Task: estimate the PBEsol result for Al₄CaAs₄Se (R3m).
Answer: electron effective mass m* 0.12 m_e

Task: estimate the HSE06 result for HfAu2Al (P63/mmc).
Answer: DOS near EF (about ±0.2 eV) 0.321 states/eV per atom

Q: What does MACE-MPA-0 (machine-learned potential) give for Al₂NiPt (Cm)?
A: The incompressibility is 162 GPa.

Q: What does BEEF-vdW give for GeAsSe (Pnna)?
A: The ΔEf is -0.2 eV/atom.

Q: What does PBEsol give for Ni₂PdTaGe₂ (P4mm)?
A: The ΔEf is -0.4 eV/atom.

Task: estimate the PBEsol result for LuRb₃BrCl₅ (P1).
Answer: volume per atom 34 Å^3/atom

Task: estimate the PBEsol result for ordered W₀.₂₅Mo₀.₇₅N (P3̄m1).
Answer: DOS near EF (about ±0.2 eV) 0.362 states/eV per atom, VRH shear modulus G 231.1 GPa, VRH Young's modulus 579.0 GPa, single-crystal elastic constant C11 659.5 GPa, single-crystal elastic constant C12 234.2 GPa and single-crystal elastic constant C13 229.8 GPa

Q: What does HSE06 give for BaZnO2 (Cmcm)?
A: The calculated bandgap is 3.9 eV.

Task: estimate the HSE06 result for BiIrTi (F4̄3m) (at 2 GPa).
Answer: lattice constant a 6.209 Å, ρ 12.46 g/cm^3, mean nearest-neighbour distance 2.689 Å and mean distance d_avg of the 4 nearest atoms from the Bi site 2.689 Å

Q: What does PBEsol give for SrCaY2Au4Zn4 (C2/m) (-1.2% biaxial strain in the (001) plane)?
A: The volume per atom is 21 Å^3/atom.

Q: What does HSE06 give for InAg₃Sb₂ (I4/mmm) (remark: without LO-TO splitting)?
A: The highest Γ-point phonon frequency is 173 cm^-1.

Task: estimate the MACE-MPA-0 (machine-learned potential) result for Ag₈Cr (I4/mmm).
Answer: volume per atom 18 Å^3/atom

When unstrained SrO2 (I4/mmm) is measured, the volume is 13.76 Å³/atom (diffraction).
Task: estimate the r2SCAN result for SrO2 (Cmcm) (+1.5% uniaxial strain along [001]).
Answer: volume per atom 18 Å^3/atom

Task: estimate the MACE-MPA-0 (machine-learned potential) result for NiNb₅ (Cmmm).
Answer: VRH shear modulus G 42.05 GPa, VRH Young's modulus 117.2 GPa, ν (Hill average) 0.394, longitudinal sound velocity vl (polycrystalline) 5.306 km s⁻¹, S-wave velocity of the polycrystalline material 2.222 km s⁻¹ and Debye temperature from elastic constants 291.0 K

Task: estimate the PET-MAD-S 1.6 (machine-learned potential) result for TiPtCu (P4/nmm).
Answer: ΔEf -0.6 eV/atom

Task: estimate the DD-r2SCANH+SOC result for TlMgCsF₄ (I4mm).
Answer: calculated smallest valence-to-conduction band gap at the same k-point 7.019 eV

Task: estimate the PBEsol+D3 result for AuCs₃I₂ (I4/mmm).
Answer: lowest optical phonon frequency at Γ (imaginary shown as negative) 14.23 cm^-1

Task: estimate the HSE06 result for Al₃InAg (I4mm).
Answer: Γ-point frequency of the computational cell's topmost phonon branch 363.6 cm^-1

Experiment gives PbF2 (Fm-3m) a shear modulus of 22.7 GPa (β), a Young's modulus of 60.6 GPa (β), a C11 of 88.8 GPa (fluorite, single crystal), a C12 of 47.2 GPa (fluorite, single crystal), a C44 of 24.54 GPa (fluorite, single crystal) and a Poisson's ratio of 0.334 (fluorite, single crystal, 298 K, Hill average of single-crystal constants, resonance).
Task: estimate the PET-OMAD-S (machine-learned potential) result for β-lead fluoride.
Answer: VRH shear modulus G 19.08 GPa, VRH Young's modulus 52.33 GPa, single-crystal elastic constant C11 95.65 GPa, single-crystal elastic constant C12 53.61 GPa, single-crystal elastic constant C44 17.89 GPa and ν (Hill average) 0.371

Q: What does SOGGA give for SnAgBa (P6₃/mmc)?
A: The ΔEf is -0.5 eV/atom.

Task: estimate the r2SCAN result for LiMgTe₂ (Amm2).
Answer: ΔEf -0.8 eV/atom

Task: estimate the r2SCAN+D3(BJ) result for Ga₂Te₂Se (Cm).
Answer: ρ 5.281 g/cm^3, mean nearest-neighbour distance 2.537 Å, lattice constant a 14.62 Å, lattice parameter b 3.914 Å, c lattice constant 10.54 Å and β (conventional cell) 99.05 degrees

Q: What does r2SCAN0 give for In₂S₂Te (I4₁md)?
A: The calculated smallest valence-to-conduction band gap at the same k-point is 3.549 eV.

Task: estimate the PBEsol result for Ca2As2O7 (C2/m) (on the lattice of Ca2Ta2O7).
Answer: calculated bandgap 3.0 eV

Q: What does HSE06+D3(BJ) give for Lu2CCl2 (R-3m) (at 4.5 GPa)?
A: The calculated bandgap is 1.6 eV.

Task: estimate the r2SCAN result for Ga₂Rh₂Ge (P3̄m1) (on the lattice of Co2Ga2Ge).
Answer: mean nearest-neighbour distance 2.372 Å and mean distance d_avg of the 11 nearest atoms from the Rh site 2.529 Å

Task: estimate the PBEsol+SOC result for TiWS₃Te (P3m1).
Answer: DOS near EF (about ±0.2 eV) 0.462 states/eV per atom and highest spin moment of any atom 0.000 μB

Task: estimate the evGW0@r2SCAN result for CdScCsBr₆ (P312).
Answer: calculated bandgap 6.3 eV

Q: What does mTASK give for NbOsP (F-43m)?
A: The hole effective mass (harmonic mean over directions) is 0.469 m_e.

Task: estimate the vdW-DF3-opt2 result for Al₂In₂SbAs₃ (P4̄m2) (-0.75% uniaxial strain along [001]).
Answer: volume per atom 27 Å^3/atom

Task: estimate the HSE06 result for GaInKNaF₆ (F4̄3m) (+3% shear strain between [001] and [110]).
Answer: calculated smallest valence-to-conduction band gap at the same k-point 5.248 eV, E(ε) − E(0) 0.615 meV/atom and shear stress component 0.450 GPa

Task: estimate the PBEsol result for SrInGeH (P3m1) (remark: doubtful).
Answer: static k value 26